TiSiGe(100) slab (C2/m), 6.9 Å thick film by DFT (LDA) (remark: doubtful: it includes the strain energy of another functional's geometry) => E_surf 1.71 J/m²
InGa3Te2Se2 (P3m1), neutral Ga interstitial, 32-atom cell, from the pure elements by PBE+D3 (remark: doubtful: it includes the strain energy of another functional's geometry) => formation enthalpy 1.31 eV
ZB InP(110) slab, 8.4 Å thick film by DFT-PBE => electron affinity χ 4.03 eV [measured: electron affinity = 4.4 eV ((110) face, derived from the photoelectric threshold)]
AuPd (R-3m) by DFT (LDA) => ⟨vF⟩ 5.076 10⁵ m/s
chalcopyrite CdSiAs2 by SevenNet-0 (machine-learned potential) => c44 21.42 GPa, VRH Poisson's ratio 0.363, polycrystalline longitudinal sound velocity 4.105 km s⁻¹, transverse sound velocity vt of the polycrystalline aggregate 1.902 km s⁻¹, elastic Debye temperature θD 218.0 K
ScCu(010) slab (Cmcm), 19.8 Å thick film by LDA (VWN) (remark: doubtful: it includes the strain energy of another functional's geometry) => E_surf 1.36 J/m²
Si3GeO8 (Immm) by DFT-PBE (remark: doubtful: it includes the strain energy of another functional's geometry) => ΔE_mix vs. P42/mnm SiO2 and P42/mnm GeO2 21.20 meV/atom
SnSi2CGe2 (P3m1) by HSEsol => computed E_gap 0.00 eV
NbMoTe4 (P-6m2) by rVV10 => DOS within ~0.4 eV of EF 0.469 states/eV per atom
NbC (P63/mmc), neutral niobium vacancy defect (Vac_{Nb}), Nb-rich limit, 36-atom supercell by SevenNet-0 (machine-learned potential) => formation enthalpy 3.86 eV
Ga2In2PAs3(010) slab (Cm), 4.1 Å thick film by PW91 => electron affinity χ 3.50 eV
Zr3Hf (P63/mmc) by revTPSS => DOS within ~0.4 eV of EF 0.997 states/eV per atom